Calculated properties

In experiments on GeS2 (phase not stated), the band gap is 3.4 eV. At the rVV10 level, germanium disulfide (P4$_{2}$/nmc) shows a computed largest gap near E$_{F}$ of 0.745 eV and a computed ε(lowest unoccupied) − ε(highest occupied) of 0.745 eV. According to RS-DDH, Si$_{5}$CGe$_{4}$ (I$\bar{4}$) has a computed largest gap near E$_{F}$ of 0.999 eV and a computed ε(lowest unoccupied) − ε(highest occupied) of 0.999 eV. At the mTASK level, CdHgZnS3 (Pmm2) shows a computed largest gap near E$_{F}$ of 1.999 eV and a computed ε(lowest unoccupied) − ε(highest occupied) of 1.999 eV. According to HSE06+D3(BJ), ZrIBr$_{2}$ (Amm2) has a computed largest gap near E$_{F}$ of 1.054 eV and a computed ε(lowest unoccupied) − ε(highest occupied) of 0.838 eV. At the r²SCAN+D3(BJ) level, neutral antisite sulfur on the molybdenum sublattice (next to 3 S and 3 Se) in WMo$_{2}$S$_{3}$Se$_{3}$ (P3m1) (36-atom cell) (remark: doubtful: the moment doesn't fit the electron count, so bands are partly filled on this k-mesh) shows a computed largest gap near E$_{F}$ of 0.225 eV and a computed ε(lowest unoccupied) − ε(highest occupied) of 0.000 eV. According to PBEsol, a phosphorus substitutional on oxygen in spinel zinc gallate (1 in 16) has a computed largest gap near E$_{F}$ of 0.640 eV and a computed ε(lowest unoccupied) − ε(highest occupied) of 0.000 eV. According to r2SCAN, neutral antisite aluminum on the tin sublattice in CdAl$_{2}$SnO$_{6}$ (R3) (40-atom cell) has a computed largest gap near E$_{F}$ of 3.027 eV and a computed ε(lowest unoccupied) − ε(highest occupied) of 0.000 eV. In experiments on undoped Cu2CdSnS4 (I-42m), the band gap is 1.41 eV. At the r2SCAN level, a cobalt substitutional on tin in černýite (copper cadmium tin sulfide) (1 in 4) (remark: doubtful: the moment doesn't fit the electron count, so bands are partly filled on this k-mesh) shows a computed largest gap near E$_{F}$ of 0.361 eV and a computed ε(lowest unoccupied) − ε(highest occupied) of 0.000 eV. According to DD-r²SCANH, Nb$_{2}$Tl$_{5}$S$_{4}$Cl$_{9}$ (Immm) has a computed largest gap near E$_{F}$ of 3.233 eV and a computed ε(lowest unoccupied) − ε(highest occupied) of 3.233 eV. According to r²SCAN+D3(BJ), a neutral selenium-site vacancy (next to 3 Bi) in Ba$_{2}$Bi$_{2}$Se$_{5}$ (P$\bar{3}$m1) (36-atom cell) has a computed largest gap near E$_{F}$ of 0.477 eV and a computed ε(lowest unoccupied) − ε(highest occupied) of 0.477 eV. At the HSE12s level, In substituting for Zn (6-fold site) in Zn2VO4 (Imma) (1 in 8) (remark: doubtful) shows a computed largest gap near E$_{F}$ of 1.053 eV. At the r2SCAN level, neutral antisite strontium on the manganese sublattice in Sr$_{2}$MnTe$_{2}$F$_{2}$ (P$\bar{4}$m2) (28-atom cell) shows a computed largest gap near E$_{F}$ of 1.990 eV and a computed ε(lowest unoccupied) − ε(highest occupied) of 1.990 eV. In the lab, undoped CaMg2N2 (trigonal P-3m1) shows a band gap of 3.2 eV (powder, 300 K, diffuse reflectance). According to HSE06, Bi substituting for N in CaMg2N2 (P-3m1) (1 in 12) has a computed largest gap near E$_{F}$ of 1.890 eV and a computed ε(lowest unoccupied) − ε(highest occupied) of 1.890 eV. According to DD-r²SCANH, Ge substituting for Al in K3AlO3 (C2/m) (1 in 4) has a computed largest gap near E$_{F}$ of 3.124 eV, a computed ε(lowest unoccupied) − ε(highest occupied) of 2.918 eV, a cell spin magnetic moment of 1 μB and a largest on-site spin moment of 0.134 μB. According to TASK, neutral antisite sulfur on the selenium sublattice (site 2 of 4) in Ge$_{6}$SSe$_{4}$Te (P3m1) (36-atom cell) has a computed largest gap near E$_{F}$ of 0.573 eV and a computed ε(lowest unoccupied) − ε(highest occupied) of 0.573 eV. When LaVO4 (P21/c) is measured, the optical gap is 3.4 eV (roughly, from a Tauc plot that assumes an indirect gap, at room temperature, by diffuse reflectance, on a polycrystal). According to DD-r²SCANH, Lu substituting for V in LaVO4 (P21/c) (1 in 4) has a computed largest gap near E$_{F}$ of 3.857 eV, a computed ε(lowest unoccupied) − ε(highest occupied) of 3.857 eV, a cell spin magnetic moment of 2 μB and a largest on-site spin moment of 0.812 μB.